Simulation summary

## ScTaO<sub>4</sub> in Cmc2<sub>1</sub>, no. 36
SevenNet-l3i5 (machine-learned potential) results
volume: 13.1 Å³ per atom

## tetragonal PtS
SevenNet-0 (machine-learned potential) results
volume: 19.1 Å³ per atom
observed: volume = 18.36 Å³/atom (diffraction)